Computed values

| crystal | symmetry | system | method | remark | result | experimental value |
|---|---|---|---|---|---|---|
| Ta5WCr4 | P4/mmm | - | r²SCAN+rVV10 | - | near-Fermi-level density of states (DOS, window half-width ≈ 0.2 eV) 0.979 states/eV per atom | - |
| Ca2RuNbO6 | C2/m | - | PBEsol+DMFT | - | maximum long-time d-shell magnetic moment in the paramagnetic phase 0.883 μ_B; maximum equal-time d-shell moment 1.389 μ_B | - |
| Ni3CuSn3 | Cm | - | r²SCAN+rVV10 | - | near-Fermi-level density of states (DOS, window half-width ≈ 0.2 eV) 0.504 states/eV per atom | - |
| CaInCl3 | R3m | - | GGA-PBEsol | - | arithmetic mean of the Voigt and Reuss shear moduli 9.65 GPa; VRH-averaged elastic modulus E 25.23 GPa; elastic stiffness coefficient c11 36.29 GPa; elastic stiffness coefficient c12 15.37 GPa; elastic stiffness coefficient c13 16.72 GPa | - |
| Pt5NiGe3 | Amm2 | - | GGA-PBEsol | - | average volume per atom 14.6 Å³ per atom | - |
| Cu2GeTe3 | Fdd2 | - | GGA-PBEsol | - | average volume per atom 26.2 Å³ per atom | - |
| AgTlTe2 | I-42d | - | r²SCANh | doubtful: the k-mesh, or the interpolation on it, may be too coarse | calculated VBM–CBM gap 0.17 eV | AgTlTe2 (phase not stated): band gap = 0.6 eV |
| C4H12Br4CuN2 | C2/c | at 9 GPa | r²SCAN+D4 | - | highest spin moment of any atom 0.473 μ_B | - |
| Y2FePt3Si4 | P-4m2 | - | HSE | - | calculated VBM–CBM gap 0.00 eV | - |
| CeCoSi | P4/nmm | uniaxial strain ∥ [001]: +0.75% | GGA-PBEsol | - | lattice constant a 3.941 Å; unit cell dimension c 6.735 Å; ρ 7.211 g cm⁻³; mean nearest-neighbor separation 2.520 Å; smallest first-neighbour distance of silicon 2.306 Å; maximum distance from Si to its first-shell neighbors 2.306 Å | unstrained CeCoSi (tetragonal CeFeSi-type, P4/nmm): a = 4.057, c = 6.987 Å (300 K, X-ray diffraction) |
| Zr3SnN | Cmcm | with the lattice vectors of Ti3SnN | GGA-PBEsol | - | near-Fermi-level density of states (DOS, window half-width ≈ 0.2 eV) 0.507 states/eV per atom; arithmetic mean of the Voigt and Reuss shear moduli 95.95 GPa; VRH-averaged elastic modulus E 261.7 GPa; Hill-averaged Poisson ratio 0.364; v_L (polycrystal) 6.967 km/s; polycrystalline shear wave velocity 3.224 km/s | - |
| beta-CeZnPO | - | biaxial ε_∥ = -0.75%, (10-10) plane | MACE-MPA-0 (machine-learned potential) | - | average volume per atom 17.6 Å³ per atom | - |
| MgZn3Hg2S2Se4 | Cm | - | GGA-PBEsol | - | ΔH_f -0.62 eV atom⁻¹ | - |
| RbTe | P-62m | - | HSE | - | calculated VBM–CBM gap 1.28 eV | - |
| BaPb3S4 | P4/mmm | - | AM05 | doubtful: the cell is unstable against strain in DFT | incompressibility 55 GPa | - |
| Cd3GeS3Te | Amm2 | -4.5% biaxial strain in the (001) plane | r²SCAN | - | average volume per atom 26.0 Å³ per atom | - |
| Ti2Nb3MoC4 | P3m1 | - | WC | - | calculated VBM–CBM gap 0.00 eV | - |
| RbK3I4 | Cmmm | with the lattice vectors of RbTl3I4 | HSE | - | calculated min. direct gap 4.869 eV; arithmetic mean of the Voigt and Reuss shear moduli 5.85 GPa; VRH-averaged elastic modulus E 15.00 GPa; Hill-averaged Poisson ratio 0.283; v_L (polycrystal) 2.467 km/s; polycrystalline shear wave velocity 1.358 km/s | - |
| Sn5SSe4 | C2/m | 3 GPa | r²SCAN | - | 589 nm reflectivity 60.58 %; refractive index at 589 nm 4.819; extinction coefficient at 589 nm 3.877; refractive index at 193 nm 0.930; extinction coefficient at 193 nm 1.688 | - |
| UCo4Sn | F-43m | +1.5% axial strain along [111] at fixed cross-section | TASK | - | calculated VBM–CBM gap 0.00 eV | - |
| V6MnCo | Cmmm | biaxially strained by +1.5% in the (010) plane, cell otherwise fixed | PET-OMat-S (machine-learned potential) | - | E_strain 7.786 meV/atom; ⟨σ_∥⟩ (tension positive) 6.476 GPa | - |
| CrMnCo4Al2 | R-3m | - | HSE | doubtful: it includes the strain energy of another functional's geometry | ΔH_f -0.12 eV atom⁻¹ | - |
| Ti2MoGe2 | P4/mbm | - | HSE | - | calculated VBM–CBM gap 0.00 eV | - |
| Mg6SnSiNF | F-43m | uniaxial strain ∥ [111]: -2.4% | PET-MAD-S 1.6 (machine-learned potential) | - | average volume per atom 16.0 Å³ per atom | - |